Calculated properties

Formula  Symmetry  System  observed  Theory  Result
BaLaFe2O5  P4/mmm  spins alternating (001) planes  -  MS-B86bl  electronic density of states near the Fermi level (within about 0.2 eV) 0.447 states/eV per atom; spin polarization near E_F 10.64 %; largest local magnetic moment (spin contribution) 3.471 Bohr magnetons
Sn4S6SeTe  R3m  -  -  WC  hole effective mass (harmonic mean over directions) 1.026 m₀
RbIrF6  R-3m  on the lattice of KIrF6  -  HSE06  magnetic moment 0.2 μB per atom
Sn4Se5  I4/m  +4.5% shear strain between [100] and [001]  -  MACE-MPA-0 (machine-learned potential)  strain energy 1.927 meV atom⁻¹; σ_shear 0.495 GPa
RbICl6  R-3m  -  -  LAK  calculated electronic band gap 2.1 eV
AuSe2Br6  P-1  -  -  rev-vdW-DF2  cell volume per atom 31 A^3/atom
Pt2Ge  P6_3/mmc  -  -  r²SCAN  electronic density of states near the Fermi level (within about 0.2 eV) 0.442 states/eV per atom
Sr2In6Pb  P-3m1  -  -  r²SCAN+rVV10+SOC  electronic density of states near the Fermi level (within about 0.2 eV) 0.436 states/eV per atom
Ge2Sn3ZnO6  P4mm  at 2 GPa  -  GW (G0W0@r²SCAN)  calculated electronic band gap 1.0 eV
Li5AgSe4  C2/m  -  -  SevenNet-l3i5 (machine-learned potential)  E_form -0.8 eV atom⁻¹
La2Bi2O4I3Br  I4mm  -  -  MACE-MPA-0+D3(BJ) (machine-learned potential)  cell volume per atom 24 A^3/atom
Ba3ZnAs2O  P4/mmm  at 1 GPa  -  r²SCAN  a 4.614 Å; lattice constant c 10.64 Å; ρ_calc 4.716 g/cm^3; mean nearest-neighbor separation 2.521 Å; minimum first-shell distance around As 2.264 Å; longest As–neighbour distance in the first coordination sphere 2.264 Å
Zn3Se2Te  P3m1  -  -  LDA  calculated minimum vertical band gap 0.600 eV
Na2CoF6  Fm-3m  -  -  HSE06  largest local magnetic moment (spin contribution) 0.989 Bohr magnetons
GaAl3B2N6  P3m1  at 5 GPa  -  r²SCAN  electron effective mass m* 0.42 m₀
Al2NP  Pmn2_1  -  -  r²SCAN  bulk modulus B 125 GPa
C12H11Cl3CoN6  P-1  -  -  rVV10  min. optical phonon freq. at Γ (imag. as negative) 17.50 1/cm
Nb4O5  P4_2/nmc  +2.4% biaxial strain in the (100) plane  unstrained Nb4O5 (P42/nmc): volume = 11.83 Å³/atom (diffraction)  PET-MAD-S 1.6 (machine-learned potential)  cell volume per atom 12 A^3/atom
HfZr3N4  C2/m  +1.5% uniaxial strain along [100], other dimensions held  -  LDA  calculated electronic band gap 0.0 eV
Zn4HgS4Te  Cm  -  -  MACE-MPA-0 (machine-learned potential)  cell volume per atom 23 A^3/atom
MoRuGe  P-6m2  -  -  OFR2  calculated electronic band gap 0.0 eV
SrCaMg4O6  C2/m  +0.5% biaxial strain in the (001) plane  -  WC  calculated minimum vertical band gap 3.252 eV
Y6In2CN  P4/mmm  -  -  OFR2  electronic density of states near the Fermi level (within about 0.2 eV) 0.330 states/eV per atom
CsRbCa2Bi2  P4mm  -  -  HSE06  calculated minimum vertical band gap 1.581 eV; hole effective mass (harmonic mean over directions) 1.956 m₀